Simulation summary

Crystal	Symmetry	Case	Functional	Remark	Result	lab value
intermetallic SrCd2	Imma	-	HSE06	-	density of states within about 0.2 eV of the Fermi level 0.561 states/eV per atom	-
LiTa3O8 (lithium tantalum oxide)	P21/c	-	r2SCAN	-	volume 11.4 Å³/atom	LiTa3O8 (C2/c): volume 11.41 Å³/atom (diffraction)
intermetallic Ag6Al (0001) surface	R-3	7.0 Å thick film	r2SCAN	-	mean distance to the nearest neighbour 2.829 Å; distance between the film's outermost nuclei 4.830 Å; shortest distance between two atoms 2.808 Å	-
intermetallic Au6Ag5In (0 0 1) surface	Immm	6.1 Å thick film	AM05	doubtful: it includes the strain energy of another functional's geometry	surface energy 1.34 J/m2	-
CsF2 (cesium fluoride)	I4/mmm	-	r2SCAN	-	density of states within about 0.2 eV of the Fermi level 0.595 states/eV per atom; mean Fermi velocity 3.923 10⁵ m/s	-
CsCl-type CdYb	-	-	r2SCAN-L	-	density of states within about 0.4 eV of the Fermi level 0.583 states/eV per atom	-
intermetallic Ti5NbRu6	Immm	-	HISS	-	density of states within about 0.4 eV of the Fermi level 0.196 states/eV per atom	-
Pd4P	I41/a	(110) surface, 3.6 Å film	r2SCAN	-	mean distance to the nearest neighbour 2.282 Å; distance between the film's outermost nuclei 2.541 Å; shortest distance between two atoms 2.262 Å	-
intermetallic Ca3Pt4Zn7	P-1	Mg on the Zn site (Mg_Zn) (next to 3 Pt and 5 Zn), 1 out of 14	r2SCAN	-	lattice constant a 4.293 Å; lattice constant b 8.091 Å; lattice constant c 8.346 Å; mean distance from the doped site to its 8 nearest neighbours 2.798 Å; change in volume per atom 0.959 %	-
intermetallic Mo3IrPt2 (1 0 0) surface	P2/m	9.7 Å thick film	PBEsol	-	work function 5.17 eV	-
intermetallic Cu5Au3In	Imm2	-	PET-MAD-S 1.6 (machine-learned potential)	-	bulk modulus 121 GPa	-
CoCuSnBi	P3m1	(11-20) surface, 4.1 Å film	LDA	-	calculated band gap 0.00 eV	-
intermetallic Co8Au	I4/mmm	-	HISS	-	net magnetic moment 1.62 μB/atom	-
HfPt2Si2 (hafnium platinum silicide)	I4/mmm	(1 0 0) face, 3.9 Å thick film	r2SCAN	-	mean distance to the nearest neighbour 2.440 Å; distance between the film's outermost nuclei 2.359 Å; shortest distance between two atoms 2.360 Å	-
intermetallic Ti5WRu6 (0 0 1) surface	Immm	12.9 Å thick film	GAM	-	work function 4.27 eV	-
HfSnS4 (hafnium tin sulfide)	P3m1	Lu on the Hf site (Lu_Hf) (site 1 of 2), 1 out of 6	vdW-DF-cx	doubtful: it includes the strain energy of another functional's geometry	substitution energy 0.43 eV	-